Calculated properties

delafossite LaCuO2 (space group R-3m) by r2SCAN → unit-cell edge length a 3.853 angstrom, unit-cell parameter c 16.89 angstrom, theoretical density 5.380 g/cm³, mean nearest-neighbor separation 1.958 angstrom, mean separation ⟨d⟩ between lanthanum and its 6 closest neighbors 2.447 angstrom; vs experimental value: a = 3.83, c = 17.1 Å (diffraction)
GaNi2V (space group Fm-3m, #225) by PBEsol → unit-cell edge length a 5.724 angstrom, theoretical density 8.431 g/cm³, mean nearest-neighbor separation 2.479 angstrom; vs experimental value: a = 5.806 Å (diffraction)
Zn2AgMg (space group Cmmm, #65) by r2SCAN → unit-cell edge length a 5.669 angstrom, lattice constant b 7.645 angstrom, unit-cell parameter c 3.020 angstrom, theoretical density 6.671 g/cm³, mean nearest-neighbor separation 2.818 angstrom
AgCuLa4Mg6 (space group Fmm2, #42) by r2SCAN → unit-cell edge length a 6.870 angstrom, lattice constant b 10.36 angstrom, unit-cell parameter c 17.95 angstrom, theoretical density 4.537 g/cm³, mean nearest-neighbor separation 3.068 angstrom
MoSiGe (space group P3212, #153) by r2SCAN → unit-cell edge length a 4.692 angstrom, unit-cell parameter c 6.678 angstrom, theoretical density 7.694 g/cm³, mean nearest-neighbor separation 2.601 angstrom
MgGeN2 (space group R-3m), -0.5% uniaxial strain along [11-20] by PBEsol → unit-cell edge length a 2.964 angstrom, unit-cell parameter c 14.92 angstrom, theoretical density 5.504 g/cm³, mean nearest-neighbor separation 2.073 angstrom, shortest bond length from Ge to its first coordination sphere 2.034 angstrom, longest Ge–X distance (X = first-shell neighbor) 2.046 angstrom; vs experimental value: unstrained MgGeN2 (Pna21): density = 4.41 g/cm³ (X-ray density, X-ray powder diffraction)
Ga2ZnAuBa (space group I-4m2, #119) by r2SCAN → unit-cell edge length a 4.608 angstrom, unit-cell parameter c 10.58 angstrom, theoretical density 7.965 g/cm³, mean nearest-neighbor separation 2.819 angstrom
NaZn2GaO4 (space group I-42m), +1% biaxial strain in the (110) plane by r2SCAN → unit-cell edge length a 4.829 angstrom, unit-cell parameter c 8.468 angstrom, theoretical density 4.836 g/cm³, mean nearest-neighbor separation 1.935 angstrom, shortest bond length from Zn to its first coordination sphere 1.988 angstrom, longest Zn–X distance (X = first-shell neighbor) 1.994 angstrom
Pt2Sn3S8Se2 (space group P3m1, #156), -1.5% uniaxial strain along [11-20] by r2SCAN+D3(BJ) → unit-cell edge length a 3.640 angstrom, unit-cell parameter c 28.68 angstrom, theoretical density 5.913 g/cm³, mean nearest-neighbor separation 2.506 angstrom, shortest bond length from Pt to its first coordination sphere 2.401 angstrom, longest Pt–X distance (X = first-shell neighbor) 2.487 angstrom
Ga2PtRhTi2 (space group P-6m2, #187) by r2SCAN → unit-cell edge length a 4.388 angstrom, unit-cell parameter c 5.336 angstrom, theoretical density 9.949 g/cm³, mean nearest-neighbor separation 2.555 angstrom, shortest bond length from Ti to its first coordination sphere 2.599 angstrom, longest Ti–X distance (X = first-shell neighbor) 2.879 angstrom
Zr2InS4 (space group P2/m) by PBEsol → unit-cell edge length a 6.198 angstrom, lattice constant b 3.566 angstrom, unit-cell parameter c 7.710 angstrom, theoretical density 4.150 g/cm³, mean nearest-neighbor separation 2.626 angstrom, interaxial angle β in the conventional cell 92.39 deg
Gd2S3-type Sc2O3 by HSE06 → unit-cell edge length a 5.591 angstrom, lattice constant b 3.044 angstrom, unit-cell parameter c 12.12 angstrom, theoretical density 4.443 g/cm³, mean nearest-neighbor separation 2.087 angstrom; vs experimental value: Sc2O3 (Ia-3): density = 3.86 g/cm³ (calculated theoretical (pore-free) density)
Au5MgSr (space group I-4m2, #119) by r2SCAN → unit-cell edge length a 7.228 angstrom, unit-cell parameter c 5.409 angstrom, theoretical density 12.89 g/cm³, mean nearest-neighbor separation 2.836 angstrom
Nb2TaN3 (space group R32, #155) by PBEsol → unit-cell edge length a 5.077 angstrom, unit-cell parameter c 8.585 angstrom, theoretical density 10.63 g/cm³, mean nearest-neighbor separation 2.212 angstrom
Al2GaSb3 (space group I-4m2, #119), at 1 GPa by r2SCAN → unit-cell edge length a 4.341 angstrom, unit-cell parameter c 18.36 angstrom, theoretical density 4.694 g/cm³, mean nearest-neighbor separation 2.654 angstrom, shortest bond length from Sb to its first coordination sphere 2.649 angstrom, longest Sb–X distance (X = first-shell neighbor) 2.660 angstrom
ordered Sr0.5Ca0.5S (space group R-3m, #166) by r2SCAN → unit-cell edge length a 4.150 angstrom, unit-cell parameter c 20.35 angstrom, theoretical density 3.148 g/cm³, mean nearest-neighbor separation 2.910 angstrom
AgIn2AsS2 (space group I-4m2) by HSE06 → unit-cell edge length a 4.171 angstrom, unit-cell parameter c 17.97 angstrom, theoretical density 5.062 g/cm³, mean nearest-neighbor separation 2.542 angstrom, shortest bond length from S to its first coordination sphere 2.517 angstrom, longest S–X distance (X = first-shell neighbor) 2.582 angstrom
Bi2TiO5 (space group Cmc21) by PBEsol → unit-cell edge length a 15.75 angstrom, lattice constant b 5.574 angstrom, unit-cell parameter c 5.500 angstrom, theoretical density 7.510 g/cm³, mean nearest-neighbor separation 1.989 angstrom
Al3P2As (space group Imm2, #44), at 2 GPa by r2SCAN → unit-cell edge length a 3.888 angstrom, lattice constant b 11.66 angstrom, unit-cell parameter c 5.497 angstrom, theoretical density 2.902 g/cm³, mean nearest-neighbor separation 2.365 angstrom, shortest bond length from Al to its first coordination sphere 2.353 angstrom
TiHf2Mg2 (space group I4/mmm, #139) by r2SCAN → unit-cell edge length a 3.020 angstrom, unit-cell parameter c 23.30 angstrom, theoretical density 7.090 g/cm³, mean nearest-neighbor separation 2.995 angstrom
MoSbBi (space group I4/mmm, #139) by rVV10 → unit-cell edge length a 3.292 angstrom, unit-cell parameter c 29.30 angstrom, theoretical density 8.925 g/cm³, mean nearest-neighbor separation 2.926 angstrom, shortest bond length from Bi to its first coordination sphere 3.116 angstrom, longest Bi–X distance (X = first-shell neighbor) 3.292 angstrom
MgZnO2 (space group Cmmm), +0.5% biaxial strain in the (001) plane by r2SCAN → unit-cell edge length a 7.805 angstrom, lattice constant b 7.819 angstrom, unit-cell parameter c 3.253 angstrom, theoretical density 4.071 g/cm³, mean nearest-neighbor separation 1.948 angstrom, shortest bond length from O to its first coordination sphere 1.938 angstrom
PtNaPS4 (space group I4/mcm, #140), at 1 GPa by r2SCAN → unit-cell edge length a 7.160 angstrom, unit-cell parameter c 12.41 angstrom, theoretical density 3.939 g/cm³, mean nearest-neighbor separation 2.238 angstrom, shortest bond length from Pt to its first coordination sphere 2.326 angstrom, longest Pt–X distance (X = first-shell neighbor) 2.326 angstrom
ThHfCl8 (space group I-4m2, #119), +0.5% biaxial strain in the (110) plane by r2SCAN → unit-cell edge length a 8.237 angstrom, unit-cell parameter c 7.488 angstrom, theoretical density 4.537 g/cm³, mean nearest-neighbor separation 2.597 angstrom, shortest bond length from Hf to its first coordination sphere 2.505 angstrom, longest Hf–X distance (X = first-shell neighbor) 2.778 angstrom